{"compound": "Y2BiO5", "space_group": "P2_1", "method": "r²SCAN+rVV10", "ΔEf [eV atom⁻¹]": -2.88}
{"compound": "MnGeTeO6", "space_group": "P-31c", "method": "HSE06+D3", "max. atomic moment [Bohr magnetons]": 4.34, "volume magnetization μ0M [T]": 0.00, "energetic preference for ferromagnetism over the lowest-lying alternative ordering [meV per magnetic atom]": -4}
{"compound": "Bi2HgSe4(0001)", "space_group": "R-3m", "method": "r²SCAN+rVV10", "E_surf [J m⁻²]": 0.16}
{"compound": "rock-salt BaS", "space_group": "Fm-3m", "method": "r2SCAN meta-GGA", "D_calc [g/cm³]": 4.24, "decomposition energy (negative if stable) [meV/atom]": -330, "atomisation energy per atom [eV atom⁻¹]": 4.92, "experiment": "density = 4.25 g/cm³ (given as specific gravity), cohesive energy = 214.6 kcal/mol (rock salt)"}
{"compound": "As7TeO20", "space_group": "C2", "method": "HSE06 hybrid DFT", "calculated bandgap energy [eV]": 1.28}
{"compound": "KMn3CuAs3", "space_group": "P4mm", "method": "r2SCAN meta-GGA", "cell volume per atom [Å3/atom]": 21.1}
{"compound": "RhZrTe4", "space_group": "P-3m1", "method": "r²SCAN+rVV10", "cell volume per atom [Å3/atom]": 27.3}
{"compound": "DyNiPtO4", "space_group": "P-1", "method": "r²SCAN+U", "remark": "4f moments left out; the magnetic order is undecided", "magnetic moment per atom [Bohr magnetons per atom]": 0.07}
{"compound": "SmGdCrNiSi4(0 0 1)", "space_group": "Pmmn", "method": "r2SCAN meta-GGA", "E_surf [J m⁻²]": 1.65}
{"compound": "PtAuZnGa3(1 0 3)", "space_group": "P4/nmm", "method": "r2SCAN meta-GGA", "work function Φ [eV]": 4.24}
{"compound": "ZrF4", "space_group": "P21/c", "method": "the learned potential PET-MAD, at its own relaxed structure and not DFT's", "MLIP-relaxed volume [Å3/atom]": 12.02, "MLFF-predicted E_form after MLFF relaxation [eV atom⁻¹]": -4.054, "MLIP energy above competing phases (MLIP-relaxed structures) [meV/atom]": -1157, "experiment": "ZrF4 (P42/m): volume = 12.04 Å³/atom (293 K, diffraction); ZrF4 (β, monoclinic, C2/c): formation enthalpy = -456.8 kcal/mol (single crystal, 298.15 K)"}
{"compound": "Cd3Pt(OH)6F2", "space_group": "C2/m", "method": "a fit to the RPA's screening (on r²SCAN's bands)", "inverse screening length [Å⁻¹]": 1.32}
{"compound": "MnFeVF6", "space_group": "C2", "method": "r²SCAN+U", "cell volume per atom [Å3/atom]": 12.3}
{"compound": "Ca2CuIn", "space_group": "P-3m1", "method": "r2SCAN meta-GGA", "ΔEf [eV atom⁻¹]": -0.32}
{"compound": "Mg2InO4", "space_group": "P2_1/m", "method": "r2SCAN meta-GGA", "magnetic moment per atom [Bohr magnetons per atom]": 0.00}
{"compound": "CoC", "space_group": "P-3m1", "method": "r²SCAN+rVV10", "ΔEf [eV atom⁻¹]": 0.19}